formula; space group; case; functional; remark; result; experimental value
MgZnO2; No. 115; -1% biaxial strain in the (001) plane; DFT-PBE; -; computed smallest direct gap 2.093 eV; MgZnO2 (alloy, P63mc): band gap = 4.5 eV (film)
In2Al3P2As3; No. 160; -1.5% biaxial strain in the (11-20) plane; MACE-MPA-0 (machine-learned potential); -; "energy relative to the unstrained cell 4.619 meV/atom; mean in-plane stress, positive in tension -2.035 GPa"; -
WSeTe; -; sheet; HSE06@PBE; -; computed smallest direct gap 1.989 eV; -
MnSe2O6; No. 14; -; DFT (r2SCAN); -; net magnetic moment 0.33 μB per atom; -
Fe2S3O12; No. 148; +1% biaxial strain in the (0001) plane; DFT-PBEsol; -; computed band gap 0.91 eV; -
W2Mo2SSe7; No. 156; -1.5% biaxial strain in the (0001) plane; GFN1-xTB (tight binding); -; mean electron effective mass 0.89 electron masses; -
KBaI3; No. 127; -; DFT (r2SCAN); -; mean electron effective mass 0.40 electron masses; -
CdZnCl4; No. 12; +2.4% biaxial strain in the (100) plane; PET-MAD-S 1.6+D3(BJ) (machine-learned potential); -; volume 23.5 Å³ per atom; -
CsCl-type RuSi; Pm-3m; -; DFT-PBE; -; "lattice constant a 2.936 Å; density 8.472 g/cm³; mean distance to the nearest neighbour 2.543 Å; shortest distance from Si to its first shell of neighbours 2.543 Å; longest distance from Si to its first shell of neighbours 2.543 Å"; a = 2.913 Å (powder), density = 8.5 g/cm³ (β, B2)
iron monosilicide (FeSi); No. 198; on the lattice of OsSi; DFT-PBEsol; -; "density of states within about 0.2 eV of the Fermi level 0.922 states/eV per atom; spin polarisation near the Fermi level -75.09 %; largest spin moment on one atom 1.181 μB"; -
Zn4HfGeSi2N8; No. 1; -; PET-OMat-S (machine-learned potential); without LO-TO splitting; highest zone-center phonon frequency 841 cm⁻¹; -
Mo2Si3Ge; No. 38; -; DFT-PBEsol; -; density of states within about 0.2 eV of the Fermi level 0.097 states/eV per atom; -
CdV2SnO6; No. 146; -; PET-OMat-S (machine-learned potential); -; lowest optical phonon at the zone centre (negative if imaginary) -237.7 cm⁻¹; -
FeNi; R-3m; on the lattice of FePd; DFT-PBEsol; -; "density of states within about 0.2 eV of the Fermi level 1.364 states/eV per atom; mean Fermi velocity 2.684 10⁵ m/s; spin polarisation near the Fermi level -74.06 %; largest spin moment on one atom 2.914 μB"; unstrained FeNi (alloy, Fm-3m): ordered moment = 2.6 μB (for Fe, neutron diffuse scattering)
Ba2ZrTiO6; No. 25; -; DFT (r2SCAN); doubtful: it includes the strain energy of another functional's geometry; formation energy -3.51 eV per atom; -
orthorhombic strontium stannate; No. 62; -; WC; doubtful: it includes the strain energy of another functional's geometry; formation energy -2.27 eV per atom; -
ScSbSe2Te; No. 160; +0.8% biaxial strain in the (0001) plane; PBE+D3(BJ); -; "energy relative to the unstrained cell 0.843 meV/atom; mean in-plane stress, positive in tension 0.714 GPa"; -
GeSi2; P3m1; -3% uniaxial strain along [0001], other dimensions held; Tersoff (force field); without LO-TO splitting; highest zone-center phonon frequency 537 cm⁻¹; -
MgScAlO4; No. 160; at 4 GPa; DFT-PBEsol; -; lowest optical phonon at the zone centre (negative if imaginary) 141.4 cm⁻¹; -
Ta3SbO10; No. 99; -; PW91; doubtful: it includes the strain energy of another functional's geometry; formation energy -2.34 eV per atom; -
tetragonal lead titanium oxide; No. 99; +1% biaxial strain in the (001) plane; GW (G₀W₀@LDA); -; computed smallest direct gap 4.494 eV; -
chromium antimonide (CrSb); No. 194; on the lattice of CrAs; DFT-PBEsol; -; "density of states within about 0.2 eV of the Fermi level 0.692 states/eV per atom; mean Fermi velocity 3.230 10⁵ m/s; spin polarisation near the Fermi level 5.18 %; largest spin moment on one atom 1.910 μB"; unstrained CrSb (B8_1 (NiAs type), P63/mmc): ordered moment = 2.7 μB (for Cr, given as 2S, below Neel point, neutron diffraction)
CdZn3S2Se2; No. 35; +2.4% biaxial strain in the (100) plane; SevenNet-0+D3(BJ) (machine-learned potential); -; "energy relative to the unstrained cell 8.287 meV/atom; mean in-plane stress, positive in tension 2.435 GPa"; -
orthorhombic nickel germanide; No. 62; +1.5% shear strain between [100] and [010]; PET-MAD-S 1.6 (machine-learned potential); -; "energy relative to the unstrained cell 0.985 meV/atom; shear stress 1.602 GPa"; -
RbLiBa2Cl6; No. 123; at 3 GPa; HSE06@PBE; -; computed band gap 5.03 eV; -
InGa2AlO6; No. 8; -; DFT (r2SCAN); -; mean electron effective mass 0.28 electron masses; -
CdMgSSe; No. 160; -; DFT-PBE; -; "density 3.913 g/cm³; mean distance to the nearest neighbour 2.519 Å; lattice constant a 4.213 Å; lattice constant c 20.52 Å; mean distance from the Mg site to its 4 nearest neighbours 2.551 Å"; -
scheelite hafnium germanate; -; at 10 GPa; DFT (r2SCAN); -; "lattice constant a 4.796 Å; lattice constant c 10.30 Å; density 8.835 g/cm³; mean distance to the nearest neighbour 1.817 Å; shortest distance from Hf to its first shell of neighbours 2.102 Å; longest distance from Hf to its first shell of neighbours 2.207 Å"; HfGeO4 (I41/a) at ambient pressure: a = 4.862, c = 10.497 Å (diffraction)
ScAgS2; R3m; -; DFT-PBEsol; -; "lattice constant a 3.702 Å; lattice constant c 20.28 Å; density 4.490 g/cm³; mean distance to the nearest neighbour 2.481 Å"; -
Ga5AlN6; No. 146; -; PET-OMat-S (machine-learned potential); -; volume 11.6 Å³ per atom; -
La2BiAlO6; No. 187; -; DFT (r2SCAN); -; volume 15.8 Å³ per atom; -
Pd2GeSi; No. 4; -; PET-OMAD-S (machine-learned potential); doubtful: it relaxed to a cell whose proportions differ from the given one's by over 8%; lowest optical phonon at the zone centre (negative if imaginary) 65.98 cm⁻¹; -